DFT results

formula	symmetry	case	method	remark	result	measured
C₂H₄N₂NiO₄	P2₁/c	-	rVV10	not the ground state; doubtful	average electron effective mass 9.17 m_0	-
NiReS4	Cmmm	-	PET-OMat-S (machine-learned potential)	-	incompressibility 109 GPa	-
Pb₇SSe₄Te₂	R3̄m	[112̄0] axis strained uniaxially by +0.8%	r²SCAN	-	lattice parameter c 75.48 angstrom; calculated density 7.960 g/cm³; mean nearest-neighbor separation 3.096 angstrom; shortest center-to-vertex distance in the Pb coordination polyhedron 3.020 angstrom; maximum distance from Pb to its first-shell neighbors 3.237 angstrom; strain averaged over the two transverse directions -0.252 %	-
Ge₂ZrF₈	C2/m	[010] axis strained uniaxially by +1%	rev-vdW-DF2	-	average volume per atom 15.8 Å³ per atom	-
CuYP₂S₆	P3̄1c	-	HSE06+D3(BJ)	-	calculated band gap 2.44 eV	-
Cd₃Nb₄	I4/mmm	-	r²SCAN	-	density of states N(E) averaged over approximately E_F ± 0.2 eV 0.956 states/eV per atom	-
MnAg2Ga	P4/mmm	on the lattice of MnCu2Ga	r²SCAN	-	density of states N(E) averaged over approximately E_F ± 0.4 eV 0.246 states/eV per atom; largest on-site spin moment 3.325 Bohr magnetons	-
TaO₂ (tantalum dioxide)	I4₁/a	-	B1WC	-	calculated band gap 1.40 eV	TaO2 (P42/mnm): band gap 0.3 eV (film, spectroscopic ellipsometry)
TiAgLaO₄	P4/nmm	external pressure of 9 GPa	GGA-PBEsol	-	average volume per atom 12.2 Å³ per atom	TiAgLaO4 (P4/nmm) at ambient pressure: volume 13.31 Å³/atom (diffraction)
GeTeF₆	R3̄	-	GGA-PBEsol	-	calculated smallest valence-to-conduction band gap at the same k-point 1.391 eV	-
SnSiGe₂	Pmc2₁	-	PBEsol+D3(BJ)	-	calculated band gap 0.00 eV	-
C8H32B6CrO2	P21/c	at 4.5 GPa	TASK	not the ground state; doubtful: the run may have ended in a false, metastable or unconverged electronic or spin state	m_h* (harmonic average over directions) 9.057 m_0; largest on-site spin moment 2.110 Bohr magnetons	-
vacancy-ordered double perovskite rubidium hexachloroplatinate	-	-	DD-RSH-CAM	-	calculated smallest valence-to-conduction band gap at the same k-point 4.959 eV	-
W₃V₂O₁₂	Pbcn	-	r²SCAN	-	average volume per atom 16.7 Å³ per atom	-
TiSe₂ (titanium diselenide)	P6₃mc	(0001) plane strained biaxially by +1.6%, remaining dimensions unchanged	N12	doubtful: the average over energy may be far from the value at the Fermi level itself, and can even change the other way	density of states N(E) averaged over approximately E_F ± 0.2 eV 0.363 states/eV per atom	-
ZrMnLi₂Se₄	P2/m	opposite spins on successive (100) layers	GGA-PBEsol	-	net spin moment 0.00 μB per atom	-